First-principles data

r2SCAN+D3(BJ)-ATM run on Rb2CuAgZn2Se4 [C2/m] (remark: without LO-TO splitting) finished: highest zone-center phonon frequency = 315 cm⁻¹
r2SCAN run on Sn2Si2Ge [R3m] (remark: without LO-TO splitting) finished: highest zone-center phonon frequency = 408 cm⁻¹
r2SCAN run on tetragonal AgAlTe2 [I-42d], +0.8% isotropic strain within the (110) plane (remark: without LO-TO splitting) finished: highest zone-center phonon frequency = 311 cm⁻¹
HSE06 run on Mg2AuGaSe4 [I-42m], at 2 GPa (remark: without LO-TO splitting) finished: highest zone-center phonon frequency = 299 cm⁻¹
PET-MAD-S 1.6 (machine-learned potential) run on Mg3BN3 [P4/mmm] (remark: without LO-TO splitting) finished: highest zone-center phonon frequency = 1748 cm⁻¹
PBEsol run on BaAg2AlS4 [I222] (remark: without LO-TO splitting) finished: highest zone-center phonon frequency = 429 cm⁻¹
SevenNet-l3i5 (machine-learned potential) run on KLi2F3 [Immm] (remark: without LO-TO splitting) finished: highest zone-center phonon frequency = 441 cm⁻¹
MACE-MPA-0 (machine-learned potential) run on rhombohedral CaBi2HfO6 [R3] (remark: without LO-TO splitting) finished: highest zone-center phonon frequency = 616 cm⁻¹
PET-OMat-S (machine-learned potential) run on orthorhombic GaAl2As3 [C222_1] (remark: without LO-TO splitting) finished: highest zone-center phonon frequency = 370 cm⁻¹
r2SCAN run on rhombohedral BaTiO3 [R-3] (remark: without LO-TO splitting) finished: highest zone-center phonon frequency = 686 cm⁻¹ [experiment: BaTiO3 (P4mm): highest zone-centre phonon 519 cm⁻¹ (polycrystal, Raman)]
r2SCAN run on trigonal BaMoBiO6 [P312], lattice fixed to that of BaMoSbO6 (remark: without LO-TO splitting) finished: highest zone-center phonon frequency = 723 cm⁻¹
PBEsol run on monoclinic Sr2Cd4AlInSi2 [C2], under 1.5 GPa pressure (remark: without LO-TO splitting) finished: highest zone-center phonon frequency = 333 cm⁻¹
r2SCAN run on trigonal Ga3PAsSb [P3m1] (remark: without LO-TO splitting) finished: highest zone-center phonon frequency = 351 cm⁻¹
r2SCAN run on monoclinic Pb4Mg2S3Se3 [C2/m], lattice fixed to that of Pb4Cd2S3Se3 (remark: without LO-TO splitting) finished: highest zone-center phonon frequency = 227 cm⁻¹
PBEsol run on cubic Mn2CoSi [F-43m], lattice fixed to that of Mn2RuSi (remark: doubtful; without LO-TO splitting) finished: highest zone-center phonon frequency = 272 cm⁻¹
Stillinger-Weber (force field) run on trigonal Hg3Zn5S5Se3 [P3m1] (remark: without LO-TO splitting) finished: highest zone-center phonon frequency = 449 cm⁻¹